Simulation summary

| crystal | symmetry | method | result | observed |
|---|---|---|---|---|
| monoclinic Rb₂MoO₄ | - | r²SCANh | high-frequency dielectric constant 2.56; frequency of the softest optical mode at the Brillouin-zone center 43 cm-1; maximum zone-center phonon frequency with LO-TO splitting 926 cm-1 | - |
| ZnScGaO4 | R3m | r²SCAN | high-frequency dielectric constant 4.04; frequency of the softest optical mode at the Brillouin-zone center 105 cm-1; maximum zone-center phonon frequency with LO-TO splitting 696 cm-1 | - |
| cubic In₂O₃ | - | r²SCANh | high-frequency dielectric constant 4.06; frequency of the softest optical mode at the Brillouin-zone center 100 cm-1; maximum zone-center phonon frequency with LO-TO splitting 633 cm-1 | electronic permittivity 4.08 (single crystal) |
| Sr4CaO5 | R-3m | PBE0 | high-frequency dielectric constant 3.36; frequency of the softest optical mode at the Brillouin-zone center 70 cm-1; maximum zone-center phonon frequency with LO-TO splitting 501 cm-1 | - |
| SrO3 | Aea2 | r²SCANh | high-frequency dielectric constant 2.74; frequency of the softest optical mode at the Brillouin-zone center 63 cm-1; maximum zone-center phonon frequency with LO-TO splitting 949 cm-1 | - |
| Sr₂Hf₃O₈ | C2/m | PBE0 | high-frequency dielectric constant 3.35; frequency of the softest optical mode at the Brillouin-zone center 91 cm-1; maximum zone-center phonon frequency with LO-TO splitting 668 cm-1 | - |
| AgAuF₄ | I4/mcm | PBE0 | high-frequency dielectric constant 2.75; frequency of the softest optical mode at the Brillouin-zone center 44 cm-1; maximum zone-center phonon frequency with LO-TO splitting 631 cm-1 | - |
| BaDy2O4 | Pnma | PBE0 | high-frequency dielectric constant 3.84; frequency of the softest optical mode at the Brillouin-zone center 49 cm-1; maximum zone-center phonon frequency with LO-TO splitting 585 cm-1 | - |
| α-PbO2-type GeO₂ | Pbcn | r²SCANh | high-frequency dielectric constant 3.91; frequency of the softest optical mode at the Brillouin-zone center 204 cm-1; maximum zone-center phonon frequency with LO-TO splitting 842 cm-1 | GeO2 (P42/mnm): electronic permittivity 4.4 (along c) |
| Ca₂Ti₃O₈ | C2/m | HSEsol | high-frequency dielectric constant 4.11; frequency of the softest optical mode at the Brillouin-zone center 108 cm-1; maximum zone-center phonon frequency with LO-TO splitting 787 cm-1 | - |
| Sr₂Al₆O₁₁ | Pnnm | r²SCAN0 | high-frequency dielectric constant 2.73; frequency of the softest optical mode at the Brillouin-zone center 52 cm-1; maximum zone-center phonon frequency with LO-TO splitting 993 cm-1 | - |
| LaCu3Se3 | P-31m | HSE06 | high-frequency dielectric constant 8.16; frequency of the softest optical mode at the Brillouin-zone center 58 cm-1; maximum zone-center phonon frequency with LO-TO splitting 206 cm-1 | - |
| MgS | F4̄3m | r²SCAN | high-frequency dielectric constant 3.76 | MgS (rock-salt, Fm-3m): electronic permittivity 5.11 |
| Na₃HfTaSi₃O₁₂ | Cc | HSE06 | high-frequency dielectric constant 2.81; frequency of the softest optical mode at the Brillouin-zone center 59 cm-1; maximum zone-center phonon frequency with LO-TO splitting 1144 cm-1 | - |
| pyrochlore La₂Hf₂O₇ | Fd3̄m | LDA | high-frequency dielectric constant 4.72; frequency of the softest optical mode at the Brillouin-zone center 61 cm-1; maximum zone-center phonon frequency with LO-TO splitting 764 cm-1 | - |
| hexagonal BaTiO3 | P63/mmc | r²SCANh | high-frequency dielectric constant 5.10; frequency of the softest optical mode at the Brillouin-zone center -123 cm-1; maximum zone-center phonon frequency with LO-TO splitting 793 cm-1 | BaTiO3 (P4mm): electronic permittivity 5.76 (square of refractive index) |